BaMgTe₂ (I4/mcm) by DFT-HSE06 => computed band gap Eg 1.97 eV
hexagonal perovskite Ba₅Nb₄O₁₅ by DFT-HSE06 => computed direct band gap 4.27 eV, mass density 6.28 g/cm3, decomposition energy (negative if stable) -21 meV atom⁻¹; vs observed: smallest direct gap = 3.9 eV (powder, diffuse reflectance)
Cs₂BaEuBr₆ (P2₁/c) by DFT-PBE => formation energy per atom -2.03 eV per atom
Sc3Zr2Sb3 (P63/mcm) by DFT-PBE => mass density 6.17 g/cm3, decomposition energy (negative if stable) -31 meV atom⁻¹, cohesive energy Ec 4.93 eV per atom, electronic density of states at the Fermi level N(EF) 0.59 per eV per atom
TlLuMg₃S₅ (R3m) by r2SCAN+rVV10 => atomic volume 23.4 Å³ per atom
Ba₃Si₂O₇ (R3m) by DFT-HSE06 => atomic volume 17.2 Å³ per atom
Cs₂CdSnTe₄ (I4̄2m) by the RPA on the volume (on PBEsol's orbitals) => equilibrium volume V0 within the random phase approximation (RPA) 38.44 Å³ per atom
ScTiSe₂ (P3̄m1) by DFT-r2SCAN => formation energy per atom -1.53 eV per atom
Y2UTe6 (Immm) by DFT-PBE => mass density 6.88 g/cm3, decomposition energy (negative if stable) 125 meV atom⁻¹, cohesive energy Ec 4.16 eV per atom, electronic density of states at the Fermi level N(EF) 0.31 per eV per atom
BeV2O6 (P43212) by DFT-r2SCAN => mass density 2.57 g/cm3, decomposition energy (negative if stable) -9 meV atom⁻¹, cohesive energy Ec 5.92 eV per atom
PbTa2O6 (P-31m) by DFT-r2SCAN => net magnetic moment μ 0.00 Bohr magnetons per atom
NaCaCrF₆ (P6₃22) by DFT-PBEsol => mass density 3.13 g/cm3
YGeSi (Cmcm) by r2SCAN+rVV10 => mass density 5.08 g/cm3, decomposition energy (negative if stable) 114 meV atom⁻¹, cohesive energy Ec 4.99 eV per atom, electronic density of states at the Fermi level N(EF) 0.44 per eV per atom
MoSCl (P1̄), gap: HSE06, wavelength: 589, thickness: 500 by r2SCAN with independent particles and HSE06's gap => independent-particle electronic dielectric constant 9.86
CsAu₂As (I4₁/amd) by DFT-r2SCAN => computed band gap Eg 1.56 eV
TaFeP (Pnma) by DFT-PBEsol => net magnetic moment μ 0.00 Bohr magnetons per atom
DyMg₇ (Cmcm) by DFT-PBE => formation energy per atom -0.04 eV per atom
TiVPdSb₃ (R3c) by DFT-r2SCAN => mass density 7.30 g/cm3, cohesive energy Ec 3.86 eV per atom, electronic density of states at the Fermi level N(EF) 0.60 per eV per atom
Sc₂ZrCu₂Si₃ (Cmcm) by DFT-PBE => atomic volume 16.5 Å³ per atom
BeSiO3 (Aem2) by PBE0 => formation energy per atom -2.89 eV per atom
YbHO (F4̄3m) by DFT-PBEsol => PBEsol band gap excluding f states (at the Hubbard-I valence) 3.7 eV
Rb₂Cu₂TiSe₄ (P222) by DFT-r2SCAN (remark: the crystal is unstable) => decomposition energy for Se(s) loss 1.08 eV per Se atom
VIBr2 (C2/c) by r2SCAN+rVV10 => formation energy per atom -0.98 eV per atom
Ba₂Co₂O₅ (Cc) by r2SCAN+U => formation energy per atom -2.05 eV per atom
Fe₃Cr₃O₈ (P4̄2m) by r2SCAN+U => computed band gap Eg 0.71 eV
O2-LiCoO₂ by DFT-HSE06 => computed band gap Eg 4.23 eV
ZnGe₂P₂ (I4₁/amd) by DFT-r2SCAN => first-step gravimetric O₂ capacity 35.2 %
BiSbIBr (C2/m) by r2SCAN+rVV10 => net magnetic moment μ 0.00 Bohr magnetons per atom
CdTi(BO3)2 (P63/m) by DFT-r2SCAN => atomic volume 10.3 Å³ per atom
Rb₂MnTiCl₆ (C2/m) by DFT-HSE06 => computed band gap Eg 2.70 eV
La4Sn9Ge (Amm2) by DFT-r2SCAN => mass density 7.18 g/cm3, decomposition energy (negative if stable) 20 meV atom⁻¹, cohesive energy Ec 4.12 eV per atom, electronic density of states at the Fermi level N(EF) 0.37 per eV per atom
Co₄OBr₆ (F4̄3m) by r2SCAN+U => formation energy per atom -0.69 eV per atom